formula & space group & case & method & remark & result & lab value \\
\hline
HfZrCN & Pmm2 & - & PBE & - & atomic volume 12.4 A^3/atom & - \\
C$_2$Mo$_3$N$_2$Nb & Pmm2, no. 25 & - & PBE & doubtful: it includes the strain energy of another functional's geometry & formation enthalpy -0.48 eV/atom & - \\
cubic diamond (C) & - & -0.5% biaxial strain in the (111) plane & non-SCC DFTB (tight binding) & without LO-TO splitting & highest-frequency Γ mode without LO–TO splitting 1394 cm^-1 & unstrained C (diamond, Fd-3m): highest zone-centre phonon 1332 cm⁻¹ (single crystal, Raman) \\
In2GaAlO6 & P-6m2 & - & PBEsol & - & formation enthalpy -2.09 eV/atom & - \\
ordered W$_{0.5}$Mo$_{0.5}$S$_2$ & - & free-standing 2D crystal & PBEsol & - & E$_{vac}$ − E$_F$ 5.67 eV & - \\
ordered ZnS$_{0.25}$Se$_{0.5}$Te$_{0.25}$ & Pmm2, no. 25 & +2% uniaxial strain along [100] & HSE03 & - & calculated energy gap 1.91 eV & - \\
ordered Sc$_{0.4}$In$_{0.4}$Al$_{0.2}$N & R3m, no. 160 & - & MACE-MPA-0 (machine-learned potential) & - & bulk elastic modulus 187 GPa & - \\
S$_2$W & P6$_3$/mmc, no. 194 & +2% biaxial strain in the (0001) plane & PBE+D3(BJ) & - & static ε$_r$ 11.9 & - \\
Cl$_2$Pb & - & free-standing 2D crystal & RPBE & - & EA 4.17 eV & - \\
MnN$_2$Si & Pna2$_1$, no. 33 & +1% biaxial strain in the (010) plane, other dimensions held & PBEsol & - & total magnetic moment per atom 0.00 μ_B/atom & - \\
F$_4$InNa & R$\bar{3}$m, no. 166 & - & GW (G0W0 from PBE) & - & calculated lowest direct bandgap 8.157 eV & - \\
N$_3$NbTa$_2$ & R32, no. 155 & - & LDA & - & shear modulus (VRH average) 255.9 GPa; Hill-averaged Young's modulus 624.5 GPa; elastic constant C$_{11}$ 674.0 GPa; elastic constant C$_{12}$ 230.5 GPa; elastic constant C$_{13}$ 167.7 GPa; elastic constant C$_{33}$ 875.9 GPa & - \\
L12 Au$_3$Pd & Pm$\bar{3}$m, no. 221 & - & rSCAN & - & density of states N(E) averaged over approximately E$_F$ ± 0.2 eV 0.325 states/eV per atom & - \\
cubic ZrO2 & Fm-3m & - & PBEsol & - & harmonic average of the effective mass of holes over crystal directions 0.698 m₀; shear modulus (VRH average) 110.3 GPa; Hill-averaged Young's modulus 289.1 GPa; elastic constant C$_{11}$ 548.8 GPa; elastic constant C$_{44}$ 66.52 GPa & Young's modulus 200 GPa (cubic, ceramic, 293 K), C11 410 GPa (cubic, single crystal), C44 60 GPa (cubic, single crystal); ZrO2 (baddeleyite, P21/c): shear modulus 97 GPa \\
Pb5Ge11 & P3m1 & +1% biaxial strain in the (0001) plane & PBEsol & doubtful: the k-mesh, or the interpolation on it, may be too coarse & density of states N(E) averaged over approximately E$_F$ ± 0.4 eV 0.222 states/eV per atom & - \\
NaO$_8$VW$_2$ & P2/c, no. 13 & - & PBE+U & - & calculated k-mesh bandgap (can be wider than the actual bandgap, values under 0.1 eV given as 0) 2.21 eV & - \\
IrRu$_2$Ti & P4/mmm, no. 123 & - & PBE & doubtful: it includes the strain energy of another functional's geometry & formation enthalpy -0.12 eV/atom & - \\
CrMnO$_2$ & I4$_1$/amd, no. 141 & - & PBE & - & crystal density 4.845 g cm⁻³; avg. NN distance r$_{NN}$ 2.068 Å; lattice constant a 4.126 Å; c-axis lattice parameter 11.19 Å; average Cr-site bond length (6 nearest neighbors) 2.351 Å & - \\
AgGaOS & R3m & - & LDA & - & lattice constant a 3.225 Å; c-axis lattice parameter 18.16 Å; crystal density 6.873 g cm⁻³; avg. NN distance r$_{NN}$ 2.278 Å & - \\
ordered Sn$_{0.0625}$Ge$_{0.5625}$Si$_{0.375}$ & P3m1, no. 156 & +1% uniaxial strain along [0001] & GFN1-xTB (tight binding) & - & strain energy 0.897 meV/atom; σ (uniaxial, tension positive) 1.185 GPa & - \\
NbP$_3$Ta$_2$ & P$\bar{6}$2m, no. 189 & - & PBE & - & density of states N(E) averaged over approximately E$_F$ ± 0.4 eV 0.217 states/eV per atom & - \\
Co$_3$GeSi$_4$ & R3, no. 146 & - & GFN1-xTB (tight binding) & - & bulk elastic modulus 143 GPa & - \\
ordered ScGa$_{0.5}$Al$_{0.5}$O$_3$ & P$\bar{6}$m2, no. 187 & at 16 GPa & HSE06 & - & calculated lowest direct bandgap 5.934 eV & - \\
HfO$_8$Si$_2$Sn & Cmmm, no. 65 & - & HSEsol & - & calculated energy gap 4.27 eV & - \\
TiReS$_4$ & - & 2D sheet & PBE & - & density of states N(E) averaged over approximately E$_F$ ± 0.2 eV 0.302 states/eV per atom & - \\
1T-Se$_2$Ta & - & - & PBE+D3(BJ) & - & density of states N(E) averaged over approximately E$_F$ ± 0.2 eV 0.488 states/eV per atom; average Fermi velocity 5.664 10⁵ m/s & - \\
ordered YRe$_2$Si$_{0.5}$Ge$_{0.5}$C & Amm2, no. 38 & -1.6% biaxial strain in the (001) plane & PBEsol & - & density of states N(E) averaged over approximately E$_F$ ± 0.2 eV 0.474 states/eV per atom; strain energy 8.648 meV/atom; average in-plane normal stress (+ tensile, − compressive) -5.541 GPa & - \\
O$_6$Pb$_2$SnTi & P4/mmm, no. 123 & - & r2SCAN & - & calculated energy gap 2.18 eV & - \\
Ga$_2$InN$_3$ & Imm2, no. 44 & - & LAK & - & calculated energy gap 1.26 eV & - \\
Ba2ZrSnO6 & P4/mmm & - & HSE06@PBE & - & calculated energy gap 5.21 eV & BaZr0.5Sn0.5O3 (alloy, Pm-3m): band gap 4.2 eV (UV-vis diffuse reflectance at room temperature) \\
SSe$_3$SnZr & P3m1, no. 156 & +2% biaxial strain in the (0001) plane, other dimensions held & PBE+D3(BJ) & - & strain energy 8.167 meV/atom; average in-plane normal stress (+ tensile, − compressive) 2.608 GPa & - \\
K$_6$MnTe$_4$ & P6$_3$mc, no. 186 & spins ferromagnetic & PBEsol & - & largest atomic spin magnetic moment 4.148 μB & - \\